{"compound": "HfScGe2Sb2", "space_group": "No. 74", "method": "PET-OMAD-S (machine-learned potential)", "polycrystalline shear wave velocity [km s⁻¹]": 2.661, "elastic-constant Debye temperature T_D [K]": 321.1}
{"compound": "Zr3IrRh2Zn3 (10-10)", "space_group": "No. 189", "system": "6.3 Å film", "method": "PBEsol+DMFT", "largest lasting magnetic moment of any d shell in the paramagnetic regime [μB]": 0.039, "largest instantaneous d-shell magnetic moment [μB]": 1.182, "quasi-particle mass in units of the bare band mass": 1.017}
{"compound": "Ti4RuNi3Si4", "space_group": "Pm", "system": "neutral Ru-on-Ti antisite (site 1 of 4), 24-atom cell", "method": "r2SCAN meta-GGA", "density of states within about 0.4 eV of the Fermi energy [states/eV per atom]": 0.622}
{"compound": "Zr3TiTe8", "space_group": "C2/m", "system": "neutral Te vacancy (site 1 of 4), 24-atom cell", "method": "optB88-vdW", "density of states within about 0.4 eV of the Fermi energy [states/eV per atom]": 0.515}
{"compound": "Pd2AuBi", "system": "slab model of the (110) surface, about 9 Å thick, with Pt for the outermost Au", "method": "MS-PBEl", "remark": "doubtful", "density of states within about 0.2 eV of the Fermi energy [states/eV per atom]": 0.469}
{"compound": "Pb3Sn3S4Te2", "space_group": "No. 8", "method": "DFT (PBEsol)", "a-axis lattice constant [Å]": 7.359, "b-axis length [Å]": 4.248, "c [Å]": 20.72, "crystallographic density D_x [g/cm3]": 6.980, "⟨d_NN⟩ [Å]": 2.936, "mean interatomic distance between tellurium and its 6 nearest neighbouring atoms [Å]": 3.132}
{"compound": "Y3Zn11", "space_group": "No. 12", "system": "neutral point defect O_{i}, 28-atom cell, Y-rich", "method": "BLYP", "remark": "doubtful: it includes the strain energy of another functional's geometry", "defect formation enthalpy ΔH_f [eV]": -3.40}
{"compound": "SrYAgSe3", "space_group": "C2/m", "system": "neutral Se-on-Ag antisite, 36-atom cell", "method": "r2SCAN meta-GGA", "mean outward displacement of first-shell atoms from the defect site [Å]": 0.196, "greatest distance moved by any host atom [Å]": 1.120}
{"compound": "BaAsF (010)", "space_group": "No. 12", "system": "6.7 Å film", "method": "r2SCAN meta-GGA", "VBM depth below vacuum [eV]": 2.63}
{"compound": "Mg3Ir2ZnSi2", "space_group": "No. 156", "method": "r2SCAN meta-GGA", "density of states within about 0.4 eV of the Fermi energy [states/eV per atom]": 0.247}
{"compound": "FePt2 (001)", "space_group": "No. 139", "system": "11.3 Å film", "method": "HSE12s", "net magnetic moment μ [μB per atom]": 1.32}
{"compound": "lutetium stannate", "space_group": "No. 227", "system": "point defect Dy_{Lu}, 1 in 8", "method": "DD-PBE0", "remark": "doubtful", "calculated widest gap in the density of states around E_F [eV]": 5.048}
{"compound": "Cs2Ga2As2O", "system": "slab model of the (110) surface, about 8 Å thick (on the ordered crystal's own axes), with Tl for the outermost Cs", "method": "HISS", "electron affinity [eV]": 2.90}
{"compound": "Cs2PtF4Cl2", "space_group": "No. 139", "system": "point defect K_{Cs}, 1 in 8", "method": "DFT-LDA", "remark": "doubtful: it includes the strain energy of another functional's geometry", "substitution energy [eV]": 0.31}
{"compound": "Ag2SeO3", "space_group": "P21/c", "measured": "band gap 3.72 eV (powder, diffuse reflectance)", "method": "DD-r2SCANH", "calculated widest gap in the density of states around E_F [eV]": 4.327, "calculated occupied-unoccupied gap [eV]": 4.327}
{"compound": "Mg2B", "space_group": "C2/m", "system": "P substituting for B, 1 in 18", "method": "r2SCAN-L", "remark": "doubtful: it includes the strain energy of another functional's geometry", "substitution energy [eV]": 0.26}
{"compound": "Mg15Si", "space_group": "No. 187", "system": "neutral point defect V_{Mg} (site 5 of 5), 48-atom cell", "method": "HSE06 hybrid DFT", "density of states within about 0.4 eV of the Fermi energy [states/eV per atom]": 0.346}
{"compound": "Zr2InAl", "space_group": "No. 119", "system": "vanadium substitutional on zirconium (site 1 of 2), 1 in 18", "method": "TM", "remark": "doubtful: it includes the strain energy of another functional's geometry", "substitution energy [eV]": 1.19}
{"compound": "U3Al2Si3", "space_group": "I4cm", "system": "Nb substituting for U (10-fold site), 1 in 12", "method": "PBEsol+SOC", "density of states within about 0.4 eV of the Fermi energy [states/eV per atom]": 1.637, "largest magnitude of the atomic orbital moment μ_L [μB]": 1.346}
{"compound": "PtPd3In4", "space_group": "R-3m", "method": "r2SCAN meta-GGA", "density of states within about 0.4 eV of the Fermi energy [states/eV per atom]": 0.341}
{"compound": "WMoS2Se2", "space_group": "No. 187", "system": "point defect Cr_{W} (next to 6 S), 1 in 6", "method": "r2SCAN+rVV10", "calculated occupied-unoccupied gap [eV]": 0.000}
{"compound": "HfNbAg", "space_group": "P4/nmm", "system": "(100) surface, 8.5 Å film", "method": "HSEsol", "density of states within about 0.2 eV of the Fermi energy [states/eV per atom]": 0.637}
{"compound": "Cs2BaSn2S4", "space_group": "C2/m", "system": "(010) surface, 8.3 Å film", "method": "DFT-LDA", "VBM depth below vacuum [eV]": 3.64}
{"compound": "Cs2TlMnCl6", "space_group": "No. 225", "method": "PET-OMat-S (machine-learned potential)", "lowest optical phonon frequency at Γ (imaginary shown as negative) [cm^-1]": 18.21}